Computed values

Experimentally, Li2Te (Fm-3m) has a volume of 22.93 Å³/atom (diffraction). DFT-HSE06 predicts that Li2Te (P4/nmm) has a volume of 21.2 Å³/atom.
r²SCAN+D3(BJ)-ATM gives orthorhombic Cs₂PdSe₂ (cesium palladium selenide) (Immm, no. 71) a volume of 32.1 Å³/atom.
DFT (LDA) gives rhombohedral BSF (R3m, no. 160) a volume of 12.8 Å³/atom.
MS-B86bl gives trigonal intermetallic Hf₂TiPt₉ (P3̄m1, no. 164) (-2.25% biaxial strain in the (0001) plane) a volume of 15.0 Å³/atom.